Simulation summary

## trigonal AlGa2PAs2 (space group P3m1, trigonal), (0001)-plane biaxial strain: -0.5%
GW (G0W0@PBE) results
calculated electronic band gap: 1.56 eV

## monoclinic BiAg2O3 (space group Pc, monoclinic)
HSE03 results
calculated electronic band gap: 1.44 eV
expt.: BiAg2O3 (Pnn2): optical gap 1.25 eV (roughly, at an unstated temperature, by spectroscopic ellipsometry, on a polycrystal)